LAK predicts that MgZn2O3 (P3m1) (P3m1 order with 33% unlike pairs) (remark: doubtful: it includes the strain energy of another functional's geometry) has a formation energy of -2.18 eV per atom. PET-OMat-S (machine-learned potential) predicts that tetragonal As2 Ga2 In1 P1 (I-4m2) has a formation energy of -0.29 eV per atom. AM05 predicts that trigonal Al1 Ga3 In2 Sb6 (P3m1) (remark: doubtful: it includes the strain energy of another functional's geometry) has a formation energy of -0.09 eV per atom. PET-OMat-S (machine-learned potential) predicts that hexagonal Ga1 N3 Sr3 (P6_3/m) has a formation energy of -0.68 eV per atom. MACE-MPA-0 (machine-learned potential) predicts that monoclinic Al1 Ga2 O6 Sc1 (Cm) has a formation energy of -2.70 eV per atom. PET-MAD-S 1.6 (machine-learned potential) predicts that monoclinic Al1 Ga1 In1 P3 (Cm) has a formation energy of -0.51 eV per atom. PET-OMat-S (machine-learned potential) predicts that orthorhombic Mo2 N5 Nb2 Zr1 (Imm2) has a formation energy of -0.82 eV per atom. PBE gives Sn2HfRuO6 (C2/m) a formation energy of -1.70 eV per atom. SevenNet-0 (machine-learned potential) gives Na2TaNbO6 (R3) a formation energy of -2.57 eV per atom. MACE-MPA-0 (machine-learned potential) predicts that orthorhombic Co1 Ge1 Ni1 Si1 (Pmn2_1) has a formation energy of -0.40 eV per atom. PBE predicts that tetragonal Al1 Se4 V1 (I-4) (remark: doubtful: it includes the strain energy of another functional's geometry) has a formation energy of -0.57 eV per atom. RPBE gives orthorhombic Ge1 O1 Ti2 (Cmmm) (remark: doubtful: it includes the strain energy of another functional's geometry) a formation energy of -1.10 eV per atom. PBE+D3 gives LiBiSCl2 (Cmcm) (remark: doubtful: it includes the strain energy of another functional's geometry) a formation energy of -1.20 eV per atom. revTPSS gives orthorhombic Mo1 O4 W1 (Cmmm) (remark: doubtful: it includes the strain energy of another functional's geometry) a formation energy of -1.79 eV per atom. r²SCAN predicts that tetragonal Ta2 Te5 (I4/mmm) (remark: doubtful: it includes the strain energy of another functional's geometry) has a formation energy of 0.16 eV per atom. PBE+D3 predicts that BaHg (Pm-3m) has a formation energy of -0.50 eV per atom. PBE+D3(BJ) predicts that monoclinic Al3 S1 Se2 (Cm) has a formation energy of -0.74 eV per atom. PBE gives In4P3As (Cm) a formation energy of -0.23 eV per atom. PBEsol gives a 2D form of Al1 Ga2 Sb3 Te9 a formation energy of -0.14 eV per atom. PBEsol gives SOD-magnesia a formation energy of -2.62 eV per atom. Measurements on MgO (Fm-3m) find a formation enthalpy of -601.7 kJ/mol (298 K, Kubaschewski thermochemical tables). TPSS gives trigonal Al3 As2 N1 (P3m1) (remark: doubtful: it includes the strain energy of another functional's geometry) a formation energy of -0.42 eV per atom. PBEsol predicts that InGaSiO4 (C2/m) has a formation energy of -1.79 eV per atom. PBE+U gives orthorhombic Ba2 In1 Ni1 O5 (Fmmm) a formation energy of -2.13 eV per atom. PBEsol predicts that orthorhombic Ge2 W1 Zr1 (Pmmn) has a formation energy of -0.15 eV per atom.